Compound & Space group & Method & E_form [eV/atom] & measured \\
\hline
Fr2CaH4 & I4/mmm & r2SCAN & -0.41 & - \\
Ni2Sb & P4/nmm, tetragonal & r2SCAN & -0.12 & - \\
Rb2Sn2BiAs & P3m1 & r2SCAN+rVV10 & -0.40 & - \\
In2NTi6 & P4/mmm, tetragonal & r2SCAN & -0.63 & - \\
Cs4La3PuS8 & R-3m, rhombohedral & r2SCAN+rVV10 & -2.13 & - \\
NaO8TlW2 & P2/c, monoclinic & r2SCAN & -2.03 & - \\
Ag2In3Mg3Ni & P-62m, hexagonal & r2SCAN & -0.19 & - \\
MoTa8 & I4/mmm, tetragonal & r2SCAN & -0.04 & - \\
Au2BiMg & P4/mmm, tetragonal & r2SCAN & -0.25 & - \\
antiperovskite Pr3InN & Pm-3m & r2SCAN+rVV10 & -1.03 & - \\
InPd2Se3 & P-3m1, trigonal & r2SCAN & -0.46 & - \\
CaCl6RbY & P-31c, trigonal & r2SCAN+rVV10 & -2.66 & - \\
Rb3CaZn2F9 & P-3m1 & r2SCAN & -3.12 & - \\
TaMnRu2 & P4/mmm & r2SCAN & -0.38 & - \\
Ag3AsSe3 & R3c, rhombohedral & r2SCAN & -0.14 & formation enthalpy -102 kJ/mol, or -0.151 eV per atom (at 298 K, by electromotive force measurements) \\
CrSb2 & Pnnm, orthorhombic & r2SCAN & -0.08 & - \\
Ru2Sb3Te & Pm, monoclinic & r2SCAN & -0.28 & - \\
Cu3Ge & Imm2, orthorhombic & r2SCAN & 0.08 & - \\
Li7MnN4 & P42/nmc, tetragonal & r2SCAN & -0.67 & - \\
Ti2Pd4Au3 & C2/m & r2SCAN & -0.52 & - \\
AuCePb & P63/mmc, hexagonal & r2SCAN & -0.69 & - \\
Sc2YZn3 & P4/mmm, tetragonal & r2SCAN & -0.39 & - \\
As2O7Zr & Pnnm, orthorhombic & r2SCAN & -2.01 & - \\
C21H21ClSn & R3, rhombohedral & r2SCAN+rVV10 & -0.05 & - \\